1. FeGaO3 (C2/m), transition: Curie: HSE06 fit to orders Curie-Weiss temperature by the fit to orders in HSE06 -1057 K
2. pyrite-type SiN2: r²SCAN bulk modulus 357 GPa [lab value: bulk modulus 354 GPa]
3. Mg2(SO4)S (Pna21): r²SCAN+rVV10 formation energy -1.96 eV per atom
4. BaYO(BO3) (Pnma): r²SCAN volume 14.7 Å³ per atom
5. Fe2ScSbS5 (P1): r²SCAN+rVV10 net magnetic moment 0.00 μB per atom
6. LiTi(CN2)2 (Pbcn): r²SCAN volume 10.6 Å³ per atom
7. NaCuMnGeO4 (Pc): r²SCAN+U shear modulus 22 GPa, Young's modulus 62 GPa
8. MnTiO2 (I41/amd): r²SCAN+U largest atomic moment 4.21 μB, magnetisation 0.81 T, lead of parallel spins over the best other order -191 meV per magnetic atom
9. Li3BaCuTe3 (Pmm2): AFQMC on cohesion (with the RPA's size correction) cohesive energy by AFQMC 3.37 eV per atom, share of the cohesive energy that comes from correlation 36 %
10. CrFe3Ru4 (P4/mmm): r²SCAN calculated band gap 0.00 eV
11. Y7Co5Ni12 (P-3m1): PBEsol (remark: the magnetic order is undecided) net magnetic moment 0.00 μB per atom
12. BeMnAl2O6 (Pna21): HSE06 net magnetic moment 0.00 μB per atom